DFT results

With r2SCAN+D3(BJ), we obtain for InSbSe₄ (space group #2) a D(E) averaged from about 0.4 eV below to about 0.4 eV above EF of 0.362 states/eV per atom.

With r²SCAN, we obtain for SnGeCSi5 (space group P222) a D(E) averaged from about 0.2 eV below to about 0.2 eV above EF of 0.097 states/eV per atom.

In experiments on unstrained SiC (α, P63mc), the electron mass is 0.6 m_e (averaged effective mass). Calculations on 21H-SiC (+2% biaxial strain in the (0001) plane, other dimensions held) with HSE yield an effective mass of electrons of 0.45 mₑ.

Calculations on CO₂ (space group #60) (at 4.5 GPa) with HSE06+D3 yield a theoretical energy gap of 8.61 eV.

With r²SCAN, we obtain for Sr3V2O8 (space group R-3m) (remark: doubtful) a harmonic average of the effective mass of holes over crystal directions of 2.177 mₑ.

Calculations on LiVRhTl (space group #216) (on the lattice of LiTaRhTl) with r²SCAN yield a theoretical direct band gap of 0.665 eV.

Calculations on Ba₂MnNbO₆ (space group #225) with TM (remark: not the ground state) yield a magnetic moment of 0.40 μB per atom.

Calculations on Ga3AlBP5 (space group R3m) with r²SCAN yield an effective mass of electrons of 0.22 mₑ.

Calculations on CrB-type ScSi with GGA-PBEsol yield a D(E) averaged from about 0.2 eV below to about 0.2 eV above EF of 0.522 states/eV per atom and a Fermi-surface average of vF of 4.286 10⁵ m/s.

Calculations on In2O3 (space group C2/m) (+1.5% biaxial strain in the (001) plane) with MACE-MPA-0 (machine-learned potential) yield an E_strain of 2.653 meV/atom and a mean biaxial stress (tension positive) of 1.080 GPa.

With GGA-PBEsol, we obtain for La₃FeGaS₇ (space group #173) (spins alternating (0001) planes) a D(E) averaged from about 0.4 eV below to about 0.4 eV above EF of 0.307 states/eV per atom and a largest local spin magnetic moment μ_spin of 2.919 Bohr magnetons.

As measured, unstrained CaMoO4 (tetragonal scheelite, I41/a) has a band gap of 3.79 eV (powder, UV-vis diffuse reflectance). With HSE, we obtain for scheelite-type CaMoO₄ (+1.6% biaxial strain in the (100) plane) a theoretical energy gap of 5.03 eV.